| compound | space group | case | functional | remark | result | measured |
|---|---|---|---|---|---|---|
| InTe | Fm-3m | - | DFT-PBEsol | - | volume 29 Å³/atom | volume = 29.22 Å³/atom (diffraction) |
| HfZrS2Se2 | P3m1 | In substituting for Hf, under +2.4% of biaxial strain in the (0001) plane, 25% In | PBE+D3(BJ) | - | lattice constant a 3.759 Å; lattice constant c 11.61 Å; mean distance from the doped site to its 6 nearest neighbours 2.707 Å; change in volume per atom -0.677 % | - |
| Al2NbNi | I-4m2 | - | DFT-PBE | doubtful: it includes the strain energy of another functional's geometry | formation energy -0.3 eV/atom | - |
| Ga3NP2 | P3m1 | point defect C_N, 1 in every 4 substituted | DFT-PBE | doubtful: it includes the strain energy of another functional's geometry | substitution energy 1.6 eV | - |
| ordered Hf0.5Ti0.5O2 | I-4m2 | (100) surface, film 7.8 angstroms in thickness | HSE03 | - | ionization energy 7.7 eV | - |
| ordered Ge0.25Si0.75 | P-3m1 | point defect Sn_Ge, 1 in every 8 substituted | DFT-HSE06 | - | calculated widest gap near the Fermi level 0.849 eV; calculated gap between filled and empty levels 0.849 eV | - |
| CLaLuO | R3m | point defect Va_Lu^{0}, 28-atom supercell | DFT-PBEsol | - | mean outward shift of the defect site's first shell of neighbours 0.364 Å; largest shift of a host atom 0.430 Å | - |
| Sn2SeS3 | R-3m | - | SevenNet-l3i5 (machine-learned potential) | - | elastic Debye temperature 224.0 K | - |